## trigonal K2GeF6, biaxial ε_∥ = -1.2%, (0001) plane
DFT-PBEsol results
remark: without LO-TO splitting
top zone-centre optical mode: 586 cm⁻¹
measured: unstrained K2GeF6 (P-3m1): highest zone-centre phonon 630 cm⁻¹ (powder, Raman)